Calculated properties

| compound | space group | experimental value | method | result |
|---|---|---|---|---|
| ScZr12Zn3 | P4/mmm | - | r2SCAN meta-GGA | wavelength (dip in reflectance) 390 nm; reflectance (dip in reflectance) 49 % |
| CaYCo4 | F-43m | - | r2SCAN meta-GGA | net moment 0.8 μB per atom |
| CaMg2Au3 | P4/mmm | - | r2SCAN meta-GGA | elastic constant (C11) 96.4 GPa; elastic constant (C12) 62.1 GPa; elastic constant (C13) 62.3 GPa; elastic constant (C33) 133 GPa; elastic constant (C44) 37.0 GPa; elastic constant (C66) 46.3 GPa |
| Ca3MgO4 | P4/mmm | - | r2SCAN meta-GGA | shear modulus 86.7 GPa; Young's modulus 210 GPa; Poisson ratio 0.21; density 3.37 g/cm³; hydrostatic bulk modulus 122 GPa; universal anisotropy index 0.00 |
| LiScSi2O6 | P21/c | LiScSi2O6 (C2/c): refractive index = 1.702 (at 589 nm, least principal value, optical measurement) | r²SCAN shifted to the HSE06 gap | refractive index at 589 nm (at 23° from a) 1.68; refractive index at 589 nm (along b) 1.69; refractive index at 589 nm (at 35° from c) 1.69 |
| BiIrO4 | P21/c | - | r2SCAN meta-GGA | mean Bader charge (Bi) 2.10 e; mean Bader charge (Ir) 2.00 e; mean Bader charge (O) -1.02 e |
| Mg10Si3O14(OH)4 | Pnnm | - | r2SCAN meta-GGA | hole mass (along c) 4.8 m_e; hole mass (along b) 5.3 m_e; hole mass (along a) 8.2 m_e |
| Ag(O2)F2 | C2/m | - | r²SCAN+rVV10 | hole mass (at 3° from a) 2.9 m_e; hole mass (at 3° from the normal to the ab plane) 7.9 m_e; hole mass (along b) 12 m_e |